Within r2SCAN+SOC, tin on the indium site (Sn(In)) (11-fold site) in Pt2In3 (P-3m1, No. 164) (1 in 18) (remark: doubtful: it includes the strain energy of another functional's geometry) is found to have a substitutional energy of 0.4 eV.
Within r2SCAN50, corundum-type In2O3 (R-3c) is found to have a calculated largest gap near EF of 6.073 eV and a calculated electronic gap between occupied and empty levels of 6.073 eV. Experiment gives it an optical gap of 3.08 eV (rhombohedral (corundum-type), from the matched diffraction card and hexagonal indexing, powder, UV-visible absorption).
Within DFT-r2SCAN, mercury on the cadmium site (Hg(Cd)) (site 5 of 6) in ordered CdS0.5Se0.5 (Pmm2, No. 25) (1 in 16) is found to have a substitutional energy of 1.1 eV.
Within DFT-PBEsol, Sc substituting for Ni in Ni (Fm-3m) (1 in 27) is found to have an average DOS within approximately ±0.4 eV of the Fermi level of 1.484 states/eV per atom, a spin polarization near EF of -56.63 % and a maximum local spin moment of 0.611 μB.
A (110) slab of IrRhZnSi (F-43m, No. 216) (10.4 Å film) was studied in DFT-r2SCAN, where its calculated E_gap equals 0.0 eV.
A neutral sodium-site vacancy (V(Na)) in Na2FeSe2 (Ibam, No. 72) (30-atom cell) was studied in DFT-HSE06 (remark: not the ground state), where its total spin moment per cell equals 25 μB and its maximum local spin moment equals 3.683 μB.
Within DFT-HSE06, the (100) surface of Cs2SnCl4Br2 (I4/mmm) (15.0 Å film) is found to have an E_vac − E_VBM of 7.7 eV.
A (110) slab of K2SnBr4 (C2/m, No. 12) (8.1 Å film) was studied in DFT-HSE06, where its calculated Eg (direct) equals 3.919 eV.
Within EAM (force field), Cu2Pd5 (C2/m, No. 12) is found to have a volume per atom of 14 Å³/atom.
MnCo2As2 (P-3m1, No. 164) was studied in PBEsol+DMFT, where its calculated E_gap equals 0.0 eV.
In3P2As (Cc) was studied in MACE-MPA-0 (machine-learned potential), where its elastic Debye temperature θD equals 257.1 K.
A neutral Co vacancy in MnFe4Co3 (R-3m) (32-atom cell, from the pure elements) was studied in DFT-PBEsol, where its defect formation enthalpy ΔHf equals 2.1 eV.